DFT results

Compound & Symmetry & System & Theory & Remark & Result & observed \\
\hline
AsSb3Si2Zn2 & C2 & - & LDA & - & calculated band gap E_g 0.44 eV & - \\
BMg3N3 & P4/mmm & - & PET-OMAD-S (machine-learned potential) & - & c44 37.94 GPa; ν_VRH 0.284; polycrystalline longitudinal sound velocity 8.520 km s⁻¹; v_t (polycrystal) 4.682 km s⁻¹; Debye temperature (elastic) 705.2 K & - \\
Mo8NbTaW2 & P-1 & under biaxial strain of +1.2% in the (100) plane & r²SCAN & without LO-TO splitting & ω_max(Γ) 275 cm⁻¹ & - \\
defect chalcopyrite CdAl2Se4 & I-4 & on the lattice of MgAl2Se4 & GW (G₀W₀@r2SCAN) & - & calculated band gap E_g 3.64 eV & unstrained CdAl2Se4 (I-4): band gap = 3.08 eV (13 K, optical energy gap) \\
P2SeTh2 & P-3m1 & - & HSE06 & - & calculated E_g^dir 0.953 eV & - \\
pyrite FeS2 & Pa-3 & at 5 GPa & PET-MAD-S 1.6 (machine-learned potential) & - & direction-averaged lattice contribution to the thermal conductivity at 300 K 42.24 W/(m·K); lattice thermal conductivity (κ_xx + κ_yy + κ_zz)/3 at 300 K with one isotope per element 44.74 W/(m·K) & FeS2 (Pa-3) at ambient pressure: thermal conductivity = 47.8 W/(m K) (single crystal, 295 K) \\
InGaAs2 & R3m & - & r2SCAN+D3(BJ)-ATM & - & calculated band gap E_g 0.21 eV & Ga0.5In0.5As (alloy): band gap = 0.8 eV (polycrystal, 100 K, direct, n = 5e16 to 2.5e18 cm-3, photoconductivity) \\
Ba2CaS4Sr & Cmmm & - & r²SCAN & - & cell parameter a 8.750 Å; b lattice parameter 12.36 Å; c-axis length 4.376 Å; ρ_calc 3.723 g/cc; average distance from each atom to its closest neighbor 3.062 Å & - \\
Fe2Ga3Ti3 & P-62m & - & MACE-MPA-0 (machine-learned potential) & - & enthalpy of formation -0.41 eV atom⁻¹ & - \\
AuCu3Sn2 & P-3m1 & - & r²SCAN & - & enthalpy of formation 0.16 eV atom⁻¹ & - \\
AgI6LiPb2 & R3 & - & PBEsol & - & static k value 18.3 & - \\
Pb2SSeSn2Te2 & Cm & - & HSE06 & - & enthalpy of formation -0.40 eV atom⁻¹ & - \\
CdPbSeTe & P3m1 & - & r²SCAN & without LO-TO splitting & ω_max(Γ) 153 cm⁻¹ & - \\
GeNi10Sn & C2/m & - & r²SCAN & - & spin polarisation of the electronic states near the Fermi level -52.10 %; frequency of the highest optical mode at Γ in the computed cell 294.8 cm⁻¹; maximum atom-resolved spin moment 0.547 μ_B & - \\
Li2Rb2SeTe & Imma & uniaxially strained by -1% along [001] & PBEsol & - & calculated E_g^dir 2.325 eV & - \\
Mo3Al2Si4 & C2 & - & TM & - & DOS within ~0.2 eV of E_F 0.491 states/eV per atom & - \\